Computed values

We ran r²SCAN on RhCuAl2 (P3m1, No. 156) (remark: doubtful) and found that its density of states within about 0.2 eV of the Fermi level is 0.441 states/eV per atom.
We ran PET-OMAD-S (machine-learned potential) on ordered Zn0.5Hg0.5S (P-4m2, No. 115) and found that its volume is 22.0 Å³/atom.
When SrCd3O4 (Pm-3m, No. 221) is calculated with r²SCAN, the volume is 14.1 Å³/atom.
When CuAlO2 (delafossite, R-3m) at ambient pressure is measured, the highest zone-centre phonon is 767 cm⁻¹ (powder, Raman spectroscopy). When delafossite CuAlO2 (R-3m, No. 166) (at a pressure of 8 GPa) is calculated with GGA-PBEsol (remark: without LO-TO splitting), the highest zone-center phonon is 790 cm-1.
In the lab, RuAl (Pm-3m) shows a volume of 13.39 Å³/atom (diffraction). We ran RPBE on CsCl-type RuAl and found that its volume is 13.8 Å³/atom.
When unstrained MgO (Fm-3m) is measured, the band gap is 7.6 eV. We ran WC on MgO (Fm-3m, No. 225) (-2.4% biaxial strain parallel to (001)) and found that its calculated band gap is 4.93 eV.
When ScYGaN3 (P3m1, No. 156) is calculated with GGA-PBEsol, the hole mass (harmonic mean over directions) is 0.620 m_e, the shear modulus (Hill average) is 81.10 GPa, the Young's modulus (Hill average) is 213.7 GPa, the elastic constant C11 is 348.5 GPa and the elastic constant C12 is 140.5 GPa.
When magnesite (MgCO3) (R-3c, No. 167) (-1% biaxial strain parallel to (0001)) is calculated with GGA-PBEsol, the electron effective mass is 1.18 m_e.
Experimentally, unstrained TiRu (Pm-3m) has a volume of 14.47 Å³/atom (diffraction). We ran r²SCAN on B2 TiRu (Pm-3m) (+3% biaxial strain in the (110) plane) and found that its volume is 14.9 Å³/atom.
When ordered Sc0.5Al0.5N (P4/nmm, No. 129) (+2.4% biaxial strain parallel to (001), zero out-of-plane strain) is calculated with RPBE, the calculated band gap is 0.42 eV.
When Ru3Mo (Pm-3m) is calculated with r²SCAN, the resistivity at 300 K is 11.5 μΩ cm.
When SrGaSnH (P3m1) is measured, the volume is 22.59 Å³/atom (diffraction). When SrGaSnH (P3m1, No. 156) is calculated with PBE+D3(BJ), the volume is 21.8 Å³/atom.
When Sn2SiO4 (Fd-3m) is calculated with GGA-PBEsol, the volume is 13.7 Å³/atom.
We ran GGA-PBEsol on Na2HCl (P4/mmm, No. 123) and found that its density is 1.772 g/cm³, its mean distance to the nearest neighbour is 2.681 Å, its mean distance from Cl to its 6 nearest neighbours is 2.683 Å and its mean distance from H to its 6 nearest neighbours is 2.683 Å.
When SrS (Fm-3m) is measured, the band gap is 4.1 eV. We ran GGA-PBE on rock-salt SrS and found that its calculated band gap is 2.44 eV.
We ran LDA on ordered Ta0.5Nb0.5N (P4/mmm, No. 123) (remark: doubtful) and found that its mean Fermi velocity is 8.449 10⁵ m/s.
We ran GGA-PBEsol on BeTe (F-43m) (-2% uniaxial strain along [111]) and found that its Poisson's ratio (Hill average) is 0.232, its longitudinal speed of sound in a polycrystal is 4.801 km/s, its transverse speed of sound in a polycrystal is 2.838 km/s and its elastic Debye temperature is 335.2 K.
We ran WC on ordered Mg0.5Hg0.5S (P-4m2, No. 115) (-1% biaxial strain parallel to (001)) and found that its calculated smallest direct gap is 1.045 eV.
As measured, SiC (F-43m) has a shear modulus of 192 GPa (zinc blende (3C, beta), quoted earlier experiment), a Young's modulus of 430 GPa (β, cubic), a C11 of 390 GPa (cubic), a C12 of 142 GPa (β, single crystal, 298 K), a C44 of 256 GPa (β, single crystal, 298 K) and a Poisson's ratio of 0.14 (3C (β)). When beta-SiC is calculated with GGA-PBEsol, the shear modulus (Hill average) is 187.2 GPa, the Young's modulus (Hill average) is 437.9 GPa, the elastic constant C11 is 389.3 GPa, the elastic constant C12 is 137.0 GPa, the elastic constant C44 is 243.8 GPa and the Poisson's ratio (Hill average) is 0.170.
In experiments on unstrained LaH2 (fcc, Fm-3m), the density is 5.14 g/cm³. We ran GGA-PBEsol on fluorite-type LaH2 (Fm-3m, No. 225) (-1% biaxial strain parallel to (001)) and found that its density is 5.390 g/cm³, its mean distance to the nearest neighbour is 2.416 Å, its shortest distance from La to its first shell of neighbours is 2.416 Å, its longest distance from La to its first shell of neighbours is 2.416 Å and its strain normal to the (001) plane is 1.156 %.
In the lab, NiSi3P4 (I-42m) shows a volume of 17.22 Å³/atom (diffraction). When NiSi3P4 (I-42m, No. 121) is calculated with LDA, the volume is 16.9 Å³/atom.
When BeZnSeTe (R3m, No. 160) (ε_[0001] = +1%, uniaxial) is calculated with PBEsol on HSE06 bands+SOC, the electron mobility at 300 K (mean over directions) is 822.0 cm²/(V s), the electron mobility at 300 K (along the stress) is 839.0 cm²/(V s), the electron mobility at 300 K (across the stress, on average) is 813.6 cm²/(V s), the hole mobility at 300 K (mean over directions) is 242.6 cm²/(V s), the hole mobility at 300 K (along the stress) is 90.06 cm²/(V s) and the hole mobility at 300 K (across the stress, on average) is 318.8 cm²/(V s).
We ran GGA-PBEsol on PtTe (P63/mmc) and found that its resistivity from phonons at 300 K (in the basal plane) is 27.85 μΩ cm, its resistivity from phonons at 300 K (along c) is 18.93 μΩ cm, its electron-phonon coupling constant λ is 0.971 and its electrons' mean free path at 300 K is 3.767 nm.
We ran AM05 on antifluorite Li2S and found that its calculated smallest direct gap is 4.359 eV.